Computed values

NaGeAs [R3m] / N12 (remark: doubtful) / static dielectric constant κ: 16.4
Na5LiO6 [R32] / r²SCAN / mean high-frequency relative permittivity: 2.470 / zero-frequency electronic refractive index (directional average): 1.572 / birefringence (n_e − n_o): 0.190
BePb4SSe4 [R3m, No. 160] / HSE / theoretical minimum direct band gap: 1.851 eV / hole conductivity effective mass (directional harmonic mean): 0.604 m_e
Cr6O [P-31m, No. 162] / HSE / lowest Γ-point phonon frequency excluding acoustic modes (imaginary reported as negative): 83.17 cm-1
RbAuO2 [C2/m, No. 12] / HSE06+BSE / exciton binding energy (lowest direct state): 1.977 eV
Li4HF3 [Pm-3m, No. 221], +1.5% shear deformation between [110] and [001] / r²SCAN / static dielectric constant κ: 9.2
Ba2IrO4 [I4/mmm, No. 139], under uniaxial strain of -0.5% in the [110] direction / HSE / lowest Γ-point phonon frequency excluding acoustic modes (imaginary reported as negative): 93.79 cm-1
Ge2C3 [C2/m], on the lattice of Si2C3 / evGW0@r2SCAN / theoretical minimum direct band gap: 1.428 eV
MgO [Fm-3m], +1.5% uniaxial strain along [111], other dimensions held / HSE / theoretical minimum direct band gap: 6.363 eV / energy difference ΔE with respect to the unstrained lattice: 2.479 meV/atom / σ (uniaxial, tension positive): 5.592 GPa; vs lab value: unstrained MgO (rock-salt, Fm-3m): band gap = 7.8 eV (approximate)
PbZn3S4 [I-42m] / GGA-PBEsol / mean high-frequency relative permittivity: 6.901 / zero-frequency electronic refractive index (directional average): 2.627
ZrSn2S4Se2 [P3m1, No. 156], under an applied pressure of 1 GPa / rSCAN / theoretical bandgap energy: 0.85 eV
CaAg2Sn [Fm-3m] / r²SCAN / average volume per atom: 21.5 Å3/atom
Mg4Ag3In [P4/mmm, No. 123] / SCAN+rVV10 / mean density of states in a window of roughly ±0.2 eV centred on E_F: 0.244 states/eV per atom
Ti3NbC3N [Amm2, No. 38] / r²SCAN / mean density of states in a window of roughly ±0.2 eV centred on E_F: 0.320 states/eV per atom
SrCaI4 [P2/m] / HISS+SOC / theoretical bandgap energy: 4.76 eV
Al5P4Sb [I-4, No. 82] / r²SCAN / lowest Γ-point phonon frequency excluding acoustic modes (imaginary reported as negative): 123.9 cm-1 / isotropic average of the lattice thermal conductivity tensor at 300 K: 31.20 W m⁻¹ K⁻¹ / in-plane (⊥ c) lattice thermal conductivity at 300 K: 31.59 W m⁻¹ K⁻¹ / c-axis κ_lat at 300 K: 30.44 W m⁻¹ K⁻¹ / κ_l,avg (300 K, no isotope scattering): 31.55 W m⁻¹ K⁻¹
mercuric telluride [F-43m, No. 216], ε_biax = +1% in the (110) plane / GGA-PBEsol / average volume per atom: 34.9 Å3/atom; vs lab value: unstrained HgTe (F-43m): volume = 33.85 Å³/atom (diffraction)
KCl2 [C2/m, No. 12] / PET-OMAD-S (machine-learned potential) (remark: without LO-TO splitting) / highest Γ-point phonon frequency: 380 cm-1
Y6Zn4AlGa [C2/m, No. 12] / BEEF-vdW / theoretical bandgap energy: 0.00 eV
lithium metathiogermanate [Imm2, No. 44] / PET-OMAD-S (machine-learned potential) / formation energy per atom: -0.90 eV/atom
Na2NbO3F [I4mm] / r2SCAN+D3(BJ)-ATM (remark: doubtful) / average electron effective mass: 0.46 m_e
NbAuLi [Cmme, No. 67] / HSE / lowest Γ-point phonon frequency excluding acoustic modes (imaginary reported as negative): 41.96 cm-1
In3Al2P3As2 [R3m, No. 160], under an applied pressure of 1.5 GPa / PBE0 / average volume per atom: 24.0 Å3/atom
Na2AuCoO4 [Pm, No. 6] / PBEsol+U / largest atomic spin magnetic moment: 1.730 μB